Simulation summary

[r2SCAN] CaIn2Ga2 [I4/mmm]: avg. Bader vol. (Ca) = 16.4 Å^3, avg. Bader vol. (In) = 26.5 Å^3, avg. Bader vol. (Ga) = 24.6 Å^3
[r²SCAN shifted to the HSE06 gap] EuClF [P4/nmm]: zero-frequency electronic refractive index = 1.79, optical dielectric constant = 3.21, real refractive index (589 nm) = 1.83, optical birefringence (λ → ∞) = 0.041, birefringence (λ = 589 nm) = 0.051, Abbe no. = 25
[r2SCAN] Ni2Ge [P-1]: real part of the dielectric constant at a wavelength of 633 nm = -3.2, imaginary part of the dielectric function at 633 nm = 17
[r2SCAN] K2(PF6)F2 [C2/m]: K 3p PDOS per atom integrated over occupied states = 6.0, DOS-weighted average of E − E_VBM over occupied K 3p states = -9.76 eV, P 3p PDOS per atom integrated over occupied states = 0.8, DOS-weighted average of E − E_VBM over occupied P 3p states = -6.47 eV, F 2p PDOS per atom integrated over occupied states = 5.5, DOS-weighted average of E − E_VBM over occupied F 2p states = -2.73 eV
[r2SCAN] Ca2Zn5Ge3 [P-4m2]: real part of the dielectric constant at a wavelength of 633 nm = -4.7, imaginary part of the dielectric function at 633 nm = 29
[r2SCAN] AgBiZrS4 [Imma]: V_zz(Ag) = 1.46 ×10²¹ V/m², asymmetry parameter of the electric field gradient at Ag = 0.90, V_zz(Bi) = 8.22 ×10²¹ V/m², asymmetry parameter of the electric field gradient at Bi = 0.91, Bi NQCC (absolute value) = 83.9 MHz, highest pure quadrupole resonance frequency of bismuth = 13.0 MHz
[r²SCAN+rVV10] Ga2AlAsSe3 [Cm]: density of states effective mass for electrons = 0.15 m_e, CB effective density of states at 300 K = 1.5e+18 per cm³, E_CB2 − E_CB1 = 1.07 eV, hole effective mass = 0.79 m_e, valence-band density-of-states effective mass = 2.4 m_e, 300 K effective density of valence-band states N_V = 9.4e+19 per cm³
[HSE06] KMnSn3O8 [Cm]: max abs(m) in Mn atomic spheres = 3.32 μB
[r²SCAN+rVV10] C5H11N [P21/c]: cell volume per atom = 7.5 Å³/atom; vs measured: volume = 8.03 Å³/atom (150 K, diffraction)
[r²SCAN+rVV10] CuAl5Po8 [C2]: cell volume per atom = 33.0 Å³/atom
[r2SCAN] Ba2CaSn2 [C2/m]: V_zz(Ca) = -1.14 ×10²¹ V/m², asymmetry parameter of the electric field gradient at Ca = 0.37, Ca NQCC (absolute value) = 1.13 MHz, highest pure quadrupole resonance frequency of calcium = 0.238 MHz
[r2SCAN] ScPd9Sb2 [P4/mmm]: Sb NQCC (absolute value) = 36.6 MHz, highest pure quadrupole resonance frequency of antimony = 11.0 MHz
[r2SCAN] perovskite DyGaO3: O 2p PDOS per atom integrated over occupied states = 4.9, DOS-weighted average of E − E_VBM over occupied O 2p states = -1.71 eV
[r²SCAN+U] YMn3Al4O12 [Im-3]: avg. Bader vol. (Y) = 11.4 Å^3, avg. Bader vol. (Mn) = 8.4 Å^3, avg. Bader vol. (Al) = 3.1 Å^3, avg. Bader vol. (O) = 11.3 Å^3
[r²SCAN+U] La2CoO5 [Pnma]: DOS at the Fermi level = 0.22 per eV per atom
[r2SCAN] Ca4AgInN2 [Amm2]: avg. Bader vol. (Ca) = 14.6 Å^3, avg. Bader vol. (Ag) = 33.8 Å^3, avg. Bader vol. (In) = 36.2 Å^3, avg. Bader vol. (N) = 21.2 Å^3